- Ge3C (P63mc): HISS minimum optical phonon frequency ω_min at the Γ point (imaginary modes negative) 61.85 cm-1
- Pd5AgSe (#123): PBEsol enthalpy of formation -0.1 eV per atom
- KSnSeS2 (#1): r2SCAN+D3(BJ) atomic volume 28 Å3/atom
- Zn2Al7 (P-31m): MS2 computed energy gap 0.0 eV
- Ag3Al5 (#38): r2SCAN intrinsic resistivity at 300 K 10 micro-ohm cm
- Cs2KPdCl5F (Cm), on the lattice of Rb2KPdCl5F: r2SCAN minimum optical phonon frequency ω_min at the Γ point (imaginary modes negative) 46.61 cm-1
- YHfAu2Ge2 (P-3m1): WC DOS near EF (about ±0.2 eV) 0.569 states/eV per atom
- Cs2Li4Br5Cl (#121), +2.4% shear strain between [100] and [001]: PBEsol minimum optical phonon frequency ω_min at the Γ point (imaginary modes negative) 45.92 cm-1, orientationally averaged electronic relative permittivity εr,∞ 2.977, polarization-averaged long-wavelength refractive index 1.726
- MgCdZn (Imma): MACE-MPA-0 (machine-learned potential) atomic volume 20 Å3/atom
- Ni2Co3Pd (#187), -0.5% biaxial strain in the (11-20) plane: HISS computed energy gap 0.0 eV
- CdBiO2I (#107): PBEsol median optical excitation energy 4.916 eV
- MgLaAgAu (R3m): r2SCAN intrinsic resistivity at 300 K 22 micro-ohm cm
- CsRbLi2Hg2S4 (Cmm2): r2SCAN (remark: doubtful) orientationally averaged effective hole mass (harmonic average) 1.187 m_0
- BaMn2Sb2 (#139), +3% uniaxial strain along [100], other dimensions held: MS-B86bl (remark: not the ground state) computed energy gap 0.0 eV; vs expt.: unstrained BaMn2Sb2 (tetragonal ThCr2Si2-type, I4/mmm): band gap = 0.41 eV (four-probe electrical resistivity)
- YAgTe2 (#113): optB88-vdW enthalpy of formation -1.0 eV per atom
- In3GaSe3S (R3m): rev-vdW-DF2 atomic volume 28 Å3/atom
- Al2BiSbTe4 (P2/m): LDA (remark: without LO-TO splitting) maximum zone-center phonon frequency (no LO-TO splitting) 247 cm-1
- Mg4Cu3AgSb4 (#215): r2SCAN enthalpy of formation -0.3 eV per atom
- Na2CdSnS4 (#82), +3.38% shear strain between [110] and [001]: OFR2 (remark: doubtful: the cell may not be fully relaxed) ΔE vs. the undeformed cell 1.428 meV atom⁻¹
- antiperovskite Co3InN: r2SCAN atomic volume 11 Å3/atom
- Zr3GeO8 (#215): PET-OMat-S+D3(BJ) (machine-learned potential) Hill shear modulus 93.59 GPa, E_VRH 246.3 GPa, single-crystal elastic constant C11 371.2 GPa, single-crystal elastic constant C12 149.0 GPa, single-crystal elastic constant C44 83.45 GPa, VRH Poisson's ratio 0.316
- TaCu2Al (#123): PBEsol Debye temperature from elastic constants 370.7 K
- Au2In2TeSe3 (C2): HSE06 computed direct band gap 0.692 eV
- TiMo2 (#63): EAM (force field) minimum optical phonon frequency ω_min at the Γ point (imaginary modes negative) 126.0 cm-1
- SrAuZn2Si (#42): PET-OMat-S (machine-learned potential) maximum phonon frequency at Γ (simulation cell) 284.4 cm-1, excess enthalpy over a mechanical mixture of I4mm SrAuZn3 and I4mm SrAuSi3 -54.36 meV atom⁻¹
- ZrTa3Si2 (#42): PBEsol (remark: doubtful) intraband plasma frequency ωp (isotropic average) 3.972 eV
- Hf2PdAl3 (R-3m): HSE06 atomic volume 17 Å3/atom
- MoPtNi2 (I4/mmm): r2SCAN phonon-limited basal-plane resistivity at room temperature 13.22 micro-ohm cm, phonon resistivity ρph parallel to c at room temperature 53.98 micro-ohm cm, electron-phonon coupling constant λ 0.383, electronic mean free path ℓ at room temperature 5.277 nm
- H (hydrogen) (#139): r2SCAN+D3(BJ) (remark: without LO-TO splitting) maximum zone-center phonon frequency (no LO-TO splitting) 4407 cm-1; vs expt.: H2 (P63/mmc): highest zone-centre phonon = 4150 cm⁻¹ (coherent Raman spectroscopy of the Q1(0) vibron)
- cubic Pt3Al, -2.4% biaxial strain in the (001) plane: HSE06 minimum optical phonon frequency ω_min at the Γ point (imaginary modes negative) 107.6 cm-1
- SnPbGe2Te6 (P312): LDA DOS near EF (about ±0.4 eV) 0.358 states/eV per atom, Hill shear modulus 10.52 GPa, E_VRH 28.33 GPa, maximum phonon frequency at Γ (simulation cell) 269.4 cm-1, VRH Poisson's ratio 0.346
- ordered ZnSe0.25Te0.75 (#123): HISS (remark: without LO-TO splitting) maximum zone-center phonon frequency (no LO-TO splitting) 149 cm-1